Experimentally, CoHoO3 (Pnma) has a volume of 10.27 Å³/atom (diffraction).
Q: What does r²SCAN give for orthorhombic CoHoO3?
A: The mean atomic volume is 10.1 Å³ per atom.

Task: estimate the r²SCAN result for RbY3S4 (space group P63/mmc).
Answer: mean atomic volume 24.0 Å³ per atom

Task: estimate the r²SCAN result for tetragonal MnLaSi (space group P4/nmm).
Answer: mean atomic volume 22.2 Å³ per atom

In experiments on Li2CsBS3 (Pnma), the volume is 23.10 Å³/atom (diffraction).
Task: estimate the r²SCAN+rVV10 result for orthorhombic Li2CsBS3 (space group Pnma).
Answer: mean atomic volume 22.6 Å³ per atom

Q: What does r²SCAN give for monoclinic Ti4LiO8 (space group Cm)?
A: The mean atomic volume is 11.3 Å³ per atom.

Task: estimate the r²SCAN+U result for tetragonal TiCu6O8 (space group I422).
Answer: mean atomic volume 12.4 Å³ per atom

Q: What does r²SCAN give for Y2SO6 (space group P212121)?
A: The mean atomic volume is 11.5 Å³ per atom.

Q: What does r²SCAN give for tetragonal GaNi5S (space group P4/mmm)?
A: The mean atomic volume is 11.3 Å³ per atom.

Task: estimate the r²SCAN result for monoclinic CaSnAs2O8 (space group C2/c).
Answer: mean atomic volume 13.6 Å³ per atom

Q: What does r²SCAN give for orthorhombic CrMgB4 (space group Pbam) (spin-paired calculation)?
A: The mean atomic volume is 8.7 Å³ per atom.

Task: estimate the r²SCANh result for tetragonal InSe (space group I4/mmm).
Answer: mean atomic volume 24.9 Å³ per atom

Experiment gives Bi2Se3 (R-3m) a volume of 28.38 Å³/atom (diffraction).
Q: What does r²SCAN+rVV10 give for monoclinic Bi2Se3 (space group C2/m)?
A: The mean atomic volume is 28.9 Å³ per atom.

Task: estimate the r²SCAN result for tetragonal SrGe3 (space group I4/mmm).
Answer: mean atomic volume 22.8 Å³ per atom

Task: estimate the r²SCAN+D4 result for rhombohedral As8Se3 (space group R-3m).
Answer: mean atomic volume 22.8 Å³ per atom

Task: estimate the r²SCAN+rVV10 result for orthorhombic Th2Cs2S5 (space group Cmce).
Answer: mean atomic volume 29.0 Å³ per atom

Task: estimate the r²SCAN+U result for Mg5O2(AsO4)2 (space group P-1) (no spin).
Answer: mean atomic volume 12.0 Å³ per atom

Task: estimate the GGA-PBEsol result for trigonal In4HfC4 (space group P-3m1).
Answer: mean atomic volume 15.5 Å³ per atom

Task: estimate the r²SCAN result for monoclinic Mg7Si8O24 (space group C2/m).
Answer: mean atomic volume 11.6 Å³ per atom

Task: estimate the r²SCANh result for orthorhombic Ti3Sr2O8 (space group Cmm2).
Answer: mean atomic volume 11.8 Å³ per atom

Experimentally, PtMn (P4/mmm) has a volume of 14.66 Å³/atom (diffraction).
Q: What does r²SCAN give for CuAu-I-type PtMn?
A: The mean atomic volume is 14.7 Å³ per atom.

Q: What does r²SCAN give for tetragonal Pd9Mn2Sc (space group P4/mmm)?
A: The mean atomic volume is 15.1 Å³ per atom.

Task: estimate the r²SCAN+rVV10 result for triclinic SrZn(OH)4·H2O (space group P-1).
Answer: mean atomic volume 9.7 Å³ per atom

Q: What does r²SCAN give for tetragonal ordered TaGa1.5Al1.5 (space group P-4m2)?
A: The mean atomic volume is 15.6 Å³ per atom.

Task: estimate the r²SCAN result for hexagonal HgMgNd (space group P-62m).
Answer: mean atomic volume 26.1 Å³ per atom